First-principles data

Experiment gives OZn (adamantine, P63mc) at ambient pressure a band gap of 3.3 eV (300 K). According to B3LYP, OZn (at 4 GPa) has a calculated smallest direct gap of 2.958 eV.

At the AM05 level, wurtzite CGe (biaxially strained by +1% in the (0001) plane) shows a calculated smallest direct gap of 2.567 eV.

According to mBJ, cubic perovskite CsF3Hg (at 5 GPa) has a calculated smallest direct gap of 5.613 eV.

According to r²SCAN, K2NiF4-type CdCl4Cs2 has a calculated smallest direct gap of 4.187 eV.

When unstrained TeZn (cubic, F-43m) is measured, the band gap is 2.26 eV (300 K). According to GGA-PBEsol, TeZn (biaxially strained by -0.5% in the (001) plane) has a calculated smallest direct gap of 1.273 eV.

In experiments on BrK (rock salt, Fm-3m), the band gap is 7.4 eV (mostly low-temperature values). At the GW (G0W0 from PBE) level, B2 BrK shows a calculated smallest direct gap of 6.716 eV.

As measured, AlN (wurtzite, P63mc) at ambient pressure has a band gap of 6.2 eV (300 K, direct). At the PW91 level, wurtzite AlN (P63mc) (at 5 GPa) shows a calculated smallest direct gap of 4.412 eV.

When unstrained FNa (Fm-3m) is measured, the band gap is 11.5 eV (approximate value). At the GW (G0W0 from PBE) level, villiaumite (FNa) (biaxially strained by +0.5% in the (001) plane) shows a calculated smallest direct gap of 10.51 eV.

At the GW (G0W0 from PBE) level, cubic perovskite RbZnF3 (Pm-3m) shows a calculated smallest direct gap of 8.641 eV.

Measurements on SrTe (Fm-3m) find a smallest direct gap of 3.6 eV (optical spectroscopy). At the HSE level, rock-salt SrTe (Fm-3m) shows a calculated smallest direct gap of 3.231 eV.

At the PBE0@PBE level, rock-salt BaTe (Fm-3m) (+0.75% uniaxial strain along [001]) shows a calculated smallest direct gap of 3.288 eV.

According to r²SCAN, F2HNa (I4/mcm) has a calculated smallest direct gap of 7.924 eV.

According to GW (G0W0 from PBE), InN2Sc (P-4m2) (biaxially strained by +1% in the (001) plane) has a calculated smallest direct gap of 2.748 eV.

In the lab, unstrained CaS (NaCl structure, Fm-3m) shows a smallest direct gap of 5.34 eV (2 K, at X). According to GW (G0W0 from PBE), NaCl-type CaS (biaxially strained by -1.6% in the (111) plane) has a calculated smallest direct gap of 4.876 eV.

When AlP (zincblende, F-43m) is measured, the smallest direct gap is 3.62 eV (298 K). According to HSE06@PBE, wurtzite AlP (P63mc) has a calculated smallest direct gap of 3.224 eV.

According to HSE06@PBE, α-F2HK (I4/mcm) (at 4 GPa) has a calculated smallest direct gap of 9.897 eV.

In the lab, unstrained CdS (zincblende, F-43m) shows a band gap of 2.4 eV (300 K, direct). At the revPBE+D3(BJ) level, zinc-blende CdS (F-43m) (-1% biaxial strain in the (111) plane) shows a calculated smallest direct gap of 1.260 eV.

According to r²SCAN, PbAs2O6 (P-31m) has a calculated smallest direct gap of 3.322 eV.

According to GW (G0W0 from PBE), BaCO3 (R3m) (+3% uniaxial strain parallel to [0001]) has a calculated smallest direct gap of 7.093 eV.

According to HSE06@PBE, B2AsSb (P-4m2) (+3% biaxial strain in the (100) plane, other dimensions held) has a calculated smallest direct gap of 1.270 eV.

According to GW (G0W0 from PBEsol), GeHfNi (F-43m) (biaxially strained by -3.6% in the (001) plane) has a calculated smallest direct gap of 1.692 eV.

Measurements on unstrained MgSe (zinc blende, F-43m) find a band gap of 4.05 eV (300 K). At the HSE06@PBE level, NaCl-type MgSe (under uniaxial strain of +3% in the [110] direction, other dimensions fixed) shows a calculated smallest direct gap of 3.208 eV.

In the lab, CdTe (P63mc) shows a band gap of 1.47 eV (film, UV-Vis absorption). According to HSE, wurtzite CdTe (P63mc) has a calculated smallest direct gap of 1.586 eV.

Measurements on AsGa (F-43m) find a band gap of 1.43 eV (bulk). According to GW (G0W0 from LDA), AsGa has a calculated smallest direct gap of 0.981 eV.